rhombohedral graphite (C) (R-3m) was studied in vdW-DF-cx, where its mean atomic volume equals 8.6 A^3/atom. Experiment gives it a volume of 8.74 Å³/atom (diffraction).
Within rVV10, monoclinic SbN2SeS (C2/m, #12) is found to have a mean atomic volume of 24.6 A^3/atom.